Computed values

HSE06 run on K2TlPaTe4 [P2/m] finished: calculated minimum direct band gap = 1.47 eV, calculated band gap in the presence of spin-orbit coupling = 0.93 eV, calculated SOC-corrected minimum direct gap = 1.27 eV
r²SCAN+U run on SrLa2Co3O9 [P-1] finished: calculated minimum direct band gap = 0.58 eV
HSE06 run on C4H6LiN3O6 [P-1] finished: calculated minimum direct band gap = 5.14 eV, calculated band gap in the presence of spin-orbit coupling = 5.02 eV
r²SCAN run on LiMgIrO4 [Imma] finished: calculated minimum direct band gap = 0.89 eV, calculated band gap in the presence of spin-orbit coupling = 0.50 eV
HSE06 run on C22H16Cd3N30S6 [P-1] finished: calculated minimum direct band gap = 4.56 eV, calculated band gap in the presence of spin-orbit coupling = 4.56 eV
HSE06 run on Pb2B2O5 [P1] finished: calculated minimum direct band gap = 3.91 eV, calculated band gap in the presence of spin-orbit coupling = 3.63 eV, calculated SOC-corrected minimum direct gap = 3.76 eV
HSE06 run on YTaO4 [P21/c] finished: calculated minimum direct band gap = 4.30 eV, calculated band gap in the presence of spin-orbit coupling = 4.29 eV, calculated SOC-corrected minimum direct gap = 4.29 eV; vs expt.: YTaO4 (C2/c): optical gap = 5.0 eV (single crystal, absorption edge from Tauc plots of polarized transmittance); YTaO4 (P2/c): band gap = 5.1 eV (powder, absorption edge and luminescence excitation)
r²SCAN run on Ca2SnO2Se2 [C2/m] finished: calculated minimum direct band gap = 2.05 eV, calculated band gap in the presence of spin-orbit coupling = 1.96 eV
HSE06 run on CdScF5 [C2/c] finished: calculated minimum direct band gap = 7.22 eV, calculated band gap in the presence of spin-orbit coupling = 7.21 eV
r²SCAN+U run on NaVF4 [P21/c] finished: calculated minimum direct band gap = 1.66 eV
HSE06 run on Rb2GdTbTe4 [P-3m1] (remark: 4f levels left out) finished: calculated minimum direct band gap = 1.98 eV
HSE06 run on 2,4,6-trichloro-1,3,5-triazine [C2/c] finished: calculated minimum direct band gap = 5.35 eV, calculated band gap in the presence of spin-orbit coupling = 5.22 eV
HSE06 run on Rb2HoBiS4 [P2/m] (remark: 4f levels left out) finished: calculated minimum direct band gap = 2.98 eV
HSE06 run on FeTc2O8 [C2/m] finished: calculated minimum direct band gap = 1.11 eV
r²SCAN+rVV10 run on Cs3KAu2Bi2 [Pm] finished: calculated minimum direct band gap = 1.11 eV, calculated band gap in the presence of spin-orbit coupling = 1.13 eV
r²SCAN run on K3Cd2PdF9 [P-3m1] finished: calculated minimum direct band gap = 2.12 eV